Calculated properties

- TaPt2SSe5 in Cm, sheet, 1 layer: DFT (LDA) (remark: doubtful: it includes the strain energy of another functional's geometry) formation energy -0.4 eV/atom
- monoclinic VMoSeTe3 in C2/m, 2D form, number of layers: 1: rVV10 formation energy -0.2 eV/atom
- WMoVSe6 in Cm, sheet, 1 layer: DFT-r2SCAN (remark: doubtful: it includes the strain energy of another functional's geometry) formation energy -0.7 eV/atom
- tetragonal Cr4Mo5 in I4/mmm: r2SCAN-L (remark: doubtful: it includes the strain energy of another functional's geometry) formation energy 0.1 eV/atom
- triclinic SnAgFrCl5F in P1: PET-MAD-S 1.6+D3(BJ) (machine-learned potential) (remark: doubtful: it relaxed to a cell whose proportions differ from the given one's by over 8%) formation energy -1.6 eV/atom
- Ba3Bi2S8 in P-3m1: LAK formation energy -1.1 eV/atom
- rhombohedral Au3Y2Ca2 in R-3m: PET-MAD-S 1.6 (machine-learned potential) formation energy -0.7 eV/atom
- monoclinic arsenic(III) selenide in C2/m: DFT (LDA) (remark: doubtful: it includes the strain energy of another functional's geometry) formation energy -0.1 eV/atom [measured: As2Se3 (P21/c): formation enthalpy -85.9 kJ/mol (at 298 K, by fluorine combustion calorimetry)]